Computed values

ZnLaSbO (space group P4/nmm) by r2SCAN+rVV10 -> volume 21 Å³ per atom
barium magnesium aluminum nitride BaMg$_{2}$Al$_{2}$N$_{4}$ (space group C2/m) by DFT (r2SCAN) -> magnetic moment 0.0 μB per atom
intermetallic NbNi$_{2}$Ir (space group Pmmn) by DFT (PBEsol) -> volume 13 Å³ per atom
GePSe (space group C2) by r2SCAN+rVV10 -> magnetic moment 0.0 μB per atom
K2Ti2Sn2O7 (space group P-3m1) by DFT (r2SCAN) -> density 3.67 g/cm³, energy above competing phases -12 meV/atom, cohesive energy 5.35 eV/atom
Sn$_{4}$In$_{3}$P$_{3}$S$_{4}$ (space group P1) by r2SCAN+rVV10 (remark: without LO-TO splitting) -> highest zone-center phonon 345 cm⁻¹
CaIrSn (space group P-62m), element: Ir by DFT (r2SCAN) -> mean screening shift of Ir 4f7/2 0.26 eV
rutile TiO$_{2}$ by DFT (r2SCAN) (remark: without LO-TO splitting) -> highest zone-center phonon 811 cm⁻¹; vs expt.: highest zone-centre phonon 24.78 THz (rutile, B2g mode, Raman scattering)
intermetallic ScZnGa$_{2}$ (space group P4/mmm) by phonons alone in PBEsol, at 300 K -> mean free path of electrons at 300 K 15.0 nm
HfGeSe (space group P4/nmm) by DFT (r2SCAN) -> magnetic moment 0.0 μB per atom
nickel gallium silicide NiGaSi (space group F$\bar{4}$3m), wavelength: 532, thickness: 10 by PBE, for the best-conducting or the mean polarisation -> energy of the lowest plasmon for the best-conducting or the mean polarisation 16.48 eV
scandium osmium antimonide ScOs$_{2}$Sb (space group Fm$\bar{3}$m) by DFT (r2SCAN) -> volume 16 Å³ per atom
Cd2PI (space group P-4m2) by r2SCAN+rVV10 -> magnetic moment 0.0 μB per atom
alpha-MgH$_{2}$ (space group P4$_{2}$/mnm) by hybrid DFT (HSE06) -> calculated least direct gap 5.78 eV
Th$_{5}$Cu$_{2}$As$_{2}$O$_{8}$ (space group I4/mmm) by DFT (r2SCAN) -> formation energy -3.2 eV per atom
calcium platinum oxide CaPtO$_{3}$ (space group Cmcm) by DFT (r2SCAN) -> electron effective mass 1.27 electron masses
potassium chloride KCl$_{3}$ (space group C2/m) by r2SCAN+rVV10 -> magnetic moment 0.0 μB per atom
Ba$_{2}$HOBr (space group Cmme) by r2SCAN+rVV10 -> formation energy -2.1 eV per atom
tin oxide SnO$_{2}$ (space group C2/m) by r2SCAN+rVV10 -> volume 13 Å³ per atom; vs expt.: SnO2 (P42/mnm): volume 11.92 Å³/atom (diffraction)
hafnium sulfide HfS$_{2}$ (space group Pa$\bar{3}$) by r2SCAN+rVV10 -> lowest optical vibration -72 cm⁻¹, highest vibration at Γ, with the longitudinal shift 360 cm⁻¹
sodium carbide NaC$_{8}$ (space group R3m) by r2SCAN+rVV10 -> density 2.01 g/cm³, energy above competing phases 28 meV/atom, cohesive energy 6.95 eV/atom, states at Fermi level 0.27 per eV per atom
sodium zinc nickel oxide Na$_{2}$ZnNiO$_{4}$ (space group P2/c) by DFT (r2SCAN) -> formation energy -1.5 eV per atom
α-BaB$_{2}$O$_{4}$ by DFT (r2SCAN) -> static dielectric constant 7; vs expt.: BaB2O4 (β, R3c): static permittivity 6.7 (in the basal plane, constant stress)
intermetallic Li$_{4}$ZnAl$_{3}$ (space group R3m) by DFT (r2SCAN) -> volume 15 Å³ per atom